DFT results

TiWS₂Se₂ (P6̄m2) by GFN1-xTB (tight binding) → DOS within ~0.2 eV of EF 0.567 states/eV per atom, modulus of rigidity (Hill average) 20.88 GPa, Young's modulus (Voigt–Reuss–Hill average) 55.96 GPa, elastic stiffness c11 155.6 GPa, elastic stiffness c12 36.70 GPa, elastic stiffness c13 15.82 GPa
SnHf₃O₈ (P3m1), +1.6% biaxial strain parallel to (0001) by LDA → CBM effective mass 1.13 m₀
TiNb₄Ru₅ (P4/mmm), +3.6% [001]/[100] shear strain by r2SCAN → average nearest-neighbor distance 2.674 angstrom, smallest first-neighbour distance of titanium 2.626 angstrom, maximum first-shell Ti–neighbour separation r_max 2.664 angstrom
Ta₂NbN₃ (P6̄m2) by PET-MAD-S 1.6 (machine-learned potential) → volume 10.8 Å³/atom
HfZrGe₂O₈ (I4̄) by PBEsol → formation energy per atom -2.72 eV atom⁻¹
In₂ScAlN₄ (Cm), +1% axial strain in the [100] direction by r2SCAN (remark: doubtful) → hole eff. mass (directional harmonic avg.) 1.483 m₀
HfGe2SiO8 (Pmmm) by PBE → hole eff. mass (directional harmonic avg.) 1.841 m₀
BC8 carbon, -2.4% biaxial strain parallel to (110) by LDA → calculated direct band gap 2.299 eV; vs expt.: unstrained C (Fd-3m): smallest direct gap = 7.3 eV (ultraviolet reflectance with Kramers-Kronig analysis)
TiPdGe (P4/nmm) by PBEsol → formation energy per atom -0.48 eV atom⁻¹
ordered Hf₀.₅Zr₀.₅N (P4/mmm) by PBE → elastic stiffness c13 103.1 GPa, elastic stiffness c33 570.3 GPa, elastic stiffness c44 118.2 GPa, Hill-averaged Poisson ratio 0.249, isotropic aggregate VP 6.725 km/s, polycrystalline shear wave velocity 3.886 km/s
MnSe (P63mc) by PBE (remark: not the ground state) → bulk elastic modulus 51 GPa
Cd₆ZnSeTe₆ (Cm) by r2SCAN → formation energy per atom -0.58 eV atom⁻¹
Co₂PtNi (C2/m) by PBEsol → volume 11.7 Å³/atom
RuNiAl4 (R-3m) by PBE (remark: doubtful: it includes the strain energy of another functional's geometry) → formation energy per atom -0.37 eV atom⁻¹
Mg₃Cu₂O₄Cl₂ (I4/mmm), at 3 GPa by r2SCAN → DOS within ~0.4 eV of EF 0.140 states/eV per atom
Sr₂MnSi₂O₈ (P4bm) by PBE+U → volume 13.8 Å³/atom
MoSi2 (P6222), on the lattice of TaSi2 by optB88-vdW (remark: doubtful: the gap is so narrow that the bands may be crossed or inverted) → calculated E_gap 0.05 eV
ScVSe₂Te₂ (P6̄m2) by PBE+D3(BJ) → DOS within ~0.2 eV of EF 0.635 states/eV per atom, spin polarisation near the Fermi level -6.77 %, highest spin magnetic moment among all atomic sites 1.037 Bohr magnetons
hcp Co (P63/mmc), +2% uniaxial strain along [0001] by PBE → DOS within ~0.2 eV of EF 0.859 states/eV per atom, mean Fermi speed 3.773 10⁵ m/s, spin polarisation near the Fermi level -66.39 %, highest spin magnetic moment among all atomic sites 1.690 Bohr magnetons; vs expt.: unstrained Co (P63/mmc): ordered moment = 1.71 μB (powder, for Co)
Tl2MgZnH6 (Fm-3m), +1.6% biaxial strain in the (110) plane by LDA (remark: doubtful) → hole eff. mass (directional harmonic avg.) 0.671 m₀
TiVO₄ (I4̄m2) by PW91 → magnetic moment 0.17 μB/atom
Zr₃CN₂ (P3̄m1) by PBEsol → volume 12.1 Å³/atom
t-selenium by HSE06@PBE → calculated direct band gap 1.056 eV; vs expt.: smallest direct gap = 1.95 eV (at an unstated temperature)
Sr₄As₂O (I4/mmm), +1.5% axial strain in the [110] direction by PET-OMAD-S (machine-learned potential) → volume 26.9 Å³/atom